Calculated properties

Crystal; Symmetry; System; Theory; Remark; Result; expt.
ZrO2; P42/nmc, #137; ε_[110] = +2%, uniaxial; DFT (PBEsol); -; "lattice constant a 3.614 Å; unit-cell edge length c 5.163 Å; mass per unit volume 6.070 g/cm3; average distance from each atom to its closest neighbor 2.083 Å; shortest center-to-vertex distance in the O coordination polyhedron 2.083 Å; maximum first-shell O–neighbour separation r_max 2.083 Å"; "unstrained ZrO2 (P42/nmc): a = 3.596, c = 5.177 Å (diffraction); unstrained ZrO2 (tetragonal, P42/nmc): density 5.86 g/cm³"
WSSe; -; sheet, +0.75% biaxial strain in its plane; hybrid DFT (HSE06); -; calculated energy band gap 2.23 eV; -
Co2Ge; Pnma, #62; -; PET-OMat-S (machine-learned potential); -; enthalpy of formation -0.15 eV per atom; -
Zr3SiO8; Pmm2; -; revPBE; doubtful; mh* (harmonic average over directions) 1.500 m_e; -